| crystal | space group | measured | method | calculated energy gap [eV] |
|---|---|---|---|---|
| LuLiO2 | Fd-3m | - | r²SCAN | 4.47 |
| beta-Ga2O3 | C2/m | band gap 4.8 eV (β, 298 K) | HSE06 | 4.17 |
| MnAlSb2O6 | P-1 | - | r²SCAN+rVV10 | 1.14 |
| RhTeI | R3m | - | HSE06 | 0.82 |
| Ni6U6Sb5As3 | R3 | - | r²SCAN+rVV10 | 0.22 |
| CsCl-type SrS | - | SrS (Fm-3m): band gap 4.1 eV (298 K) | HSE06 | 2.70 |
| perovskite-type TaRbO3 | - | - | HSE06 | 3.46 |
| VFeLi2O4 | Imm2 | - | HSE06 | 2.27 |
| LiBr | R-3 | LiBr (Fm-3m): optical gap 7.2 eV (lowest absorption peak) | PBE | 5.08 |
| GaSr3N3 | P63/m | - | HSE06 | 1.45 |
| LuAcO3 | I4/mcm | - | DD-r²SCANH with spin-orbit coupling | 5.37 |
| ZnLuON | P3m1 | - | HSE06 | 3.15 |
| VRaN2F4 | I-4m2 | - | HSE06 | 2.10 |
| Pt2PbI6 | P-1 | - | r²SCAN+rVV10 | 0.86 |
| LiOH·H2O | C2/m | - | HSE06 | 6.80 |
| HgMgCa4P4 | Cm | - | HSE06 | 1.77 |